DFT results

Co4HfTaSi4 [Cmmm, No. 65]; HSE06; cell volume per atom 13 Å^3/atom
zirconium monosilicide (ZrSi) [Fm-3m, No. 225]; WC (remark: doubtful: it includes the strain energy of another functional's geometry); total-energy difference E − E_Cmcm 266.3 meV atom⁻¹
MgMn4Sn [F-43m, No. 216]; r2SCAN (remark: doubtful: a missing or small moment may come from starting with too little spin, or none); formation energy from the elements 0.5 eV per atom
LaAuO3 [Ama2, No. 40]; r2SCAN; cell volume per atom 15 Å^3/atom [measured: LaAuO3 (Pbcm): volume 15.02 Å³/atom (diffraction)]
KIn2ClBr2 [I4/mmm, No. 139]; PET-MAD-S 1.6 (machine-learned potential); formation energy from the elements -1.3 eV per atom
ZnScAlSe3Te [P1, No. 1]; PET-OMAD-S (machine-learned potential) (remark: without LO-TO splitting); ω_max(Γ) 355 cm⁻¹
Ag2ZrP2 [P-3m1, No. 164]; HSE06; lowest zone-center optical phonon frequency (negative if imaginary) 72.96 cm⁻¹
ZrAs2O6F2 [P-3m1, No. 164], under 4 GPa pressure; HSE06+D3; cell volume per atom 13 Å^3/atom